Calculations on zircon-type O$_{4}$PSc (space group I4$_{1}$/amd) with HSE03 yield a calculated smallest valence-to-conduction band gap at the same k-point of 6.714 eV.
Calculations on AgCu$_{2}$I$_{4}$ (space group P$\bar{4}$2m) with DFT-PBEsol (remark: without LO-TO splitting) yield a highest-frequency Γ mode without LO–TO splitting of 167 cm⁻¹.
Calculations on CdPt$_{2}$ (space group P$\bar{3}$m1) with r²SCAN+SOC yield an electronic density of states near the Fermi level (within about 0.2 eV) of 0.510 states/eV per atom and an average Fermi velocity of 5.795 10⁵ m/s.
With DFT (r2SCAN), we obtain for ordered In$_{0.8}$Al$_{0.2}$As$_{0.4}$P$_{0.6}$ (space group Imm2) a hole effective mass (harmonic mean over directions) of 0.173 m_0.
With TM, we obtain for Rh$_{5}$Zr (space group P2/m) an electronic density of states near the Fermi level (within about 0.4 eV) of 1.087 states/eV per atom.
Calculations on AuIn2 (space group Fm-3m) (+1% biaxial strain in the (110) plane, other dimensions held) with r²SCAN-L yield a calculated VBM–CBM gap of 0.00 eV. Experimentally, unstrained AuIn2 (Fm-3m) has a band gap of 0 eV (a metal, no gap).
With WC, we obtain for NiP$_{2}$Y (space group I$\bar{4}$m2) a volume per atom of 16.3 Å³/atom.
With DFT (r2SCAN), we obtain for MgZn2F6 (space group P-31m) an a-axis length of 5.097 Å, a unit-cell edge length c of 4.435 Å, a mass per unit volume of 4.478 g/cm3, a mean NN distance of 2.019 Å, a shortest F–neighbor distance in the first coordination shell of 2.016 Å and a maximum first-shell bond length around fluorine of 2.029 Å.
Calculations on BeMg$_{3}$Se$_{4}$ (space group I$\bar{4}$2m) with LAK (remark: doubtful: it includes the strain energy of another functional's geometry) yield a formation energy per atom of -1.25 eV per atom.
With optB88-vdW, we obtain for BiSe$_{2}$Tl (space group R3m) a frequency of the lowest Γ-point optical mode (negative values denote imaginary frequencies) of 40.69 cm⁻¹.
With DFT-PBEsol, we obtain for PtY$_{2}$Zn (space group P4/mmm) a calculated VBM–CBM gap of 0.00 eV.
Calculations on Pb2SeTe (space group R-3m) (-1.5% biaxial strain in the (0001) plane) with GFN1-xTB (tight binding) yield a frequency of the lowest Γ-point optical mode (negative values denote imaginary frequencies) of -51.55 cm⁻¹.
Calculations on CdMgSSe$_{2}$Zn (space group Cc) (uniaxially strained by +1.5% along [010], zero transverse strain) with DFT (r2SCAN) yield a mean NN distance of 2.445 Å, a shortest Zn–neighbor distance in the first coordination shell of 2.352 Å and a maximum first-shell bond length around zinc of 2.485 Å.
Calculations on O$_{6}$SnTi$_{2}$ (space group Ima2) with DFT (LDA) (remark: doubtful: it includes the strain energy of another functional's geometry) yield a formation energy per atom of -2.68 eV per atom.
Calculations on B$_{2}$MgN$_{4}$Si (space group I$\bar{4}$2m) with DFT-PBEsol yield a static ε$_{r}$ of 11.0.
With DFT (r2SCAN), we obtain for B2 AlPt a volume per atom of 14.4 Å³/atom.
Calculations on BaPtSi3 (space group I4mm) with DFT (r2SCAN) yield an electronic density of states near the Fermi level (within about 0.4 eV) of 0.316 states/eV per atom and a highest Γ-point phonon frequency of the simulation cell of 349.6 cm⁻¹.
Calculations on AgO$_{4}$PSr (space group Cmcm) with hybrid DFT (HSE06) yield a calculated VBM–CBM gap of 3.74 eV.
Calculations on BeRu$_{3}$Ti$_{4}$ (space group Im$\bar{3}$m) with WC yield an electronic density of states near the Fermi level (within about 0.4 eV) of 0.383 states/eV per atom.
Calculations on Y3Ru2Ni (space group P4/mmm) (+2% biaxial strain in the (110) plane) with hybrid DFT (HSE06) yield an electronic density of states near the Fermi level (within about 0.2 eV) of 0.342 states/eV per atom, an E$_{strained}$ − E$_{unstrained}$ of 9.079 meV/atom and a mean in-plane normal stress in the tension-positive convention of 3.464 GPa.
Calculations on BCNbTaW$_{2}$ (space group P1) with DFT (r2SCAN) yield an electronic density of states near the Fermi level (within about 0.4 eV) of 0.361 states/eV per atom, a highest Γ-point phonon frequency of the simulation cell of 742.3 cm⁻¹ and a mixing enthalpy with respect to Pm TaNbW$_{2}$C$_{2}$ and Pm TaNbW$_{2}$B$_{2}$ of -17.70 meV/atom.
Calculations on ZnIn2SiN4 (space group I-42m) with DFT-PBEsol yield a calculated VBM–CBM gap of 0.93 eV.
With DFT-PBEsol, we obtain for As$_{4}$Ca$_{3}$Cd$_{2}$Cu$_{2}$ (space group P$\bar{3}$m1) (ε$_{biax}$ = -1.5% in the (11$\bar{2}$0) plane) a frequency of the lowest Γ-point optical mode (negative values denote imaginary frequencies) of 50.07 cm⁻¹.
Calculations on AsGa$_{2}$InSb$_{2}$ (space group P3m1) (ε$_{biax}$ = -4.5% in the (10$\bar{1}$0) plane) with DFT (r2SCAN) yield an electronic density of states near the Fermi level (within about 0.2 eV) of 0.053 states/eV per atom, an E$_{strained}$ − E$_{unstrained}$ of 41.33 meV/atom and a mean in-plane normal stress in the tension-positive convention of -5.287 GPa.